Simulation summary

| crystal | space group | system | functional | ionisation energy by G0W0 [eV] | electron affinity by G0W0 at the most stable face [eV] | observed |
|---|---|---|---|---|---|---|
| thortveitite-type indium germanate | C2/m | (110) surface | band alignment in G0W0 (on r2SCAN's bands) | 9.28 | 4.73 | - |
| Ca₂Ga₂Se₂S₃ | P3̄m1 | (0001) surface | band alignment in G0W0 (on r2SCAN's bands) | 6.95 | 4.56 | - |
| cotunnite (lead(II) chloride) | Pnma | (100) surface | band alignment in G0W0 (on r2SCAN's bands) | 7.64 | 2.88 | - |
| tetragonal YOCl | P4/nmm | (001) surface | band alignment in G0W0 (on r2SCAN's bands) | 8.99 | 1.78 | - |
| LiBiO2 | P4/nmm | (001) surface | band alignment in G0W0 (on r2SCAN's bands) | 5.01 | 3.13 | - |
| PbGeS2 | P21 | (001) surface | band alignment in G0W0 (on r2SCAN's bands) | 5.03 | 3.40 | - |
| Be₃ZnPo₂Te₂ | Pm | (100) surface | band alignment in G0W0 (on r2SCAN's bands) | 5.72 | 3.34 | - |
| Hg2CdF6 | I4/mmm | (103) surface | band alignment in G0W0 (on r2SCAN's bands) | 9.88 | 5.59 | - |
| mercury(II) metavanadate (HgV₂O₆) | C2/m | (201) surface | band alignment in G0W0 (on r2SCAN's bands) | 8.31 | 4.92 | - |
| LiInO2 | Pna21 | (010) surface | band alignment in G0W0 (on r2SCAN's bands) | 8.00 | 4.20 | - |
| LaAgOS | P4/nmm | (102) surface | band alignment in G0W0 (on r2SCAN's bands) | 5.59 | 3.07 | - |
| LiGaSnO₄ | P4₁22 | (110) surface | band alignment in G0W0 (on r2SCAN's bands) | 8.43 | 2.89 | - |
| orthorhombic cesium lead trichloride | Pnma | (110) surface | band alignment in G0W0 (on r2SCAN's bands) | 6.82 | 2.47 | CsPbCl3 (Pnma): ionisation energy 6.8 eV (film, UPS aligned with DFT DOS) |
| 2H-silicon carbide | - | (101̄0) surface | band alignment in G0W0 (on r2SCAN's bands) | 6.69 | 3.19 | SiC (6H, P63mc): electron affinity 3.7 eV (300 K); SiC (cubic, F-43m): ionisation energy 7 eV (photoemission threshold) |
| KBiO₂ | C2/c | (010) surface | band alignment in G0W0 (on r2SCAN's bands) | 4.85 | 1.62 | - |
| zinc-blende ZnS | - | (110) surface | band alignment in G0W0 (on r2SCAN's bands) | 7.31 | 3.53 | ionisation energy 7.5 eV ((110) face, photoemission), electron affinity 3.8 eV ((110) face, photoemission ionisation energy minus band gap) |